Computed values

## ordered SnS0.25Te0.75 (space group R-3m, No. 166), +1% uniaxial strain along [11-20]
r²SCAN0+SOC results
remark: doubtful: the cells may be in different spin or electronic states, so their differences needn't come from the stated change
calculated smallest direct gap: 0.471 eV
energy relative to the unstrained cell: 0.355 meV/atom
uniaxial stress, positive in tension: 0.883 GPa

## AlGa3InAs2Sb3 (space group Cm, No. 8)
DFT-HSE06 results
calculated smallest direct gap: 0.809 eV

## ordered In0.25Al0.75As (space group P-43m, No. 215), +0.8% uniaxial strain along [001]
DFT-r2SCAN results
calculated smallest direct gap: 1.848 eV

## cassiterite (SnO2), +1.5% biaxial strain in the (100) plane
QSGW results
calculated smallest direct gap: 3.710 eV
lab value: unstrained SnO2 (rutile, P42/mnm): band gap 3.8 eV (powder, UV-vis-NIR diffuse reflectance)

## InGa2P3 (space group Pmm2), on the lattice of InGa2As3
DFT-HSE06 results
calculated smallest direct gap: 1.245 eV

## thortveitite-type Sc2Si2O7, -2.4% biaxial strain in the (001) plane
DFT-PBEsol results
calculated smallest direct gap: 4.621 eV

## Y2O2BrI (space group P4mm), +4.5% shear strain between [110] and [001]
N12-SX results
calculated smallest direct gap: 4.860 eV

## B3As2Sb (space group I-4m2), at 2.5 GPa
PBE0 results
calculated smallest direct gap: 2.284 eV

## Ca2GeO4 (space group Pbam), on the lattice of Ca2SnO4
DD-RSH-CAM results
calculated smallest direct gap: 5.630 eV

## TlSrNaCl6 (space group P312, No. 149)
HISS results
calculated smallest direct gap: 3.987 eV

## PtSSe (space group C2/m, No. 12), +2.4% biaxial strain in the (100) plane, other dimensions held
HSE06+D3(BJ) results
calculated smallest direct gap: 1.439 eV
energy relative to the unstrained cell: 16.45 meV/atom
mean in-plane stress, positive in tension: 5.271 GPa

## Mg3ZnS3Se (space group R3m, No. 160), +1.5% biaxial strain in the (11-20) plane
DFT-HSE06 results
calculated smallest direct gap: 3.128 eV

## HgLiAgSiTe4 (space group I-4, No. 82)
DFT-HSE06 results
calculated smallest direct gap: 1.226 eV

## Cu2MgSiSe2Te2 (space group C2)
evGW0@r²SCAN results
calculated smallest direct gap: 1.530 eV

## BeCN2 (space group I-42d, No. 122), at 6 GPa
DFT-HSE06 results
calculated smallest direct gap: 5.753 eV

## ordered BeS0.5Se0.5 (space group I-42d, No. 122), at 10 GPa
DFT (LDA) results
calculated smallest direct gap: 2.316 eV